formula & symmetry & case & method & volume [Å³/atom] & observed \\
\hline
Mg4TlAg3 & Im-3m & - & GGA-PBEsol & 19 & - \\
BaAlSiH & P3m1 & -1.6% uniaxial strain along [0001] & PET-MAD-S 1.6 (machine-learned potential) & 21 & - \\
LuAuGe & P6$_{3}$mc, No. 186 & - & GGA-PBEsol & 19 & volume = 19.68 Å³/atom (diffraction) \\
reidite (ZrSiO$_{4}$) & I4$_{1}$/a, No. 88 & - & PET-OMAD-S (machine-learned potential) & 10 & volume = 9.81 Å³/atom (diffraction) \\
LaCuSi & P6$_{3}$/mmc, No. 194 & - & GGA-PBEsol & 21 & volume = 21.41 Å³/atom (diffraction) \\
layered LiRhO$_{2}$ & - & - & r2SCAN meta-GGA & 9 & - \\
anatase TiO$_{2}$ & I4$_{1}$/amd, No. 141 & - & GFN1-xTB (tight binding) & 10 & volume = 12.01 Å³/atom (diffraction) \\
IrCu & P-6m2 & - & PBEsol+SOC & 13 & - \\
zinc blende InP & F$\bar{4}$3m, No. 216 & under biaxial strain of +2% in the (111) plane & GGA-PBEsol & 26 & unstrained InP (F-43m): volume = 25.27 Å³/atom (diffraction) \\
NaP3 & R-3m & - & GGA-PBEsol & 30 & - \\
rock salt TiN & - & -1.2% uniaxial deformation along [110] & MEAM (force field) & 9 & unstrained TiN (Fm-3m): volume = 9.49 Å³/atom (diffraction) \\
CaMg2Bi2 & P-3m1 & - & PET-OMat-S+D3(BJ) (machine-learned potential) & 29 & volume = 29.76 Å³/atom (diffraction) \\
NiSi3P4 & I-42m & +2% biaxial strain in the (001) plane & GGA-PBEsol & 18 & unstrained NiSi3P4 (I-42m): volume = 17.22 Å³/atom (diffraction) \\
3C-SiC & F$\bar{4}$3m, No. 216 & +3% uniaxial deformation along [111] & CHGNet 0.3.0 (machine-learned potential) & 11 & unstrained SiC (F-43m): volume = 10.35 Å³/atom (diffraction) \\
BAlP$_{2}$ & R3m, No. 160 & - & rev-vdW-DF2 & 16 & - \\
HfZrCN & P4/mmm, No. 123 & - & GGA-PBEsol & 12 & - \\
NaYS$_{2}$ & R$\bar{3}$m, No. 166 & - & WC & 22 & volume = 22.49 Å³/atom (302 K, diffraction) \\
Mg$_{3}$ZnO$_{4}$ & Cm, No. 8 & - & PET-OMAD-S (machine-learned potential) & 12 & - \\
face-centered cubic Al & - & - & r2SCAN meta-GGA & 16 & volume = 16.41 Å³/atom (diffraction) \\
Hf$_{2}$CN & P$\bar{6}$m2, No. 187 & - & DFT-LDA & 12 & - \\
vacancy-ordered double perovskite Cs$_{2}$WCl$_{6}$ & - & - & PET-MAD-S 1.6 (machine-learned potential) & 30 & volume = 29.87 Å³/atom (293 K, diffraction) \\
rutile SnO2 & P42/mnm & -1% biaxial strain in the (001) plane & MACE-MPA-0+D3(BJ) (machine-learned potential) & 12 & unstrained SnO2 (P42/mnm): volume = 11.92 Å³/atom (diffraction) \\
CsAu$_{3}$S$_{2}$ & P$\bar{3}$m1, No. 164 & - & PET-OMat-S (machine-learned potential) & 33 & volume = 28.11 Å³/atom (diffraction) \\
calcite (CaCO$_{3}$) & - & under 20 GPa & GGA-PBEsol & 10 & CaCO3 (R-3c) at ambient pressure: volume = 12.24 Å³/atom (diffraction) \\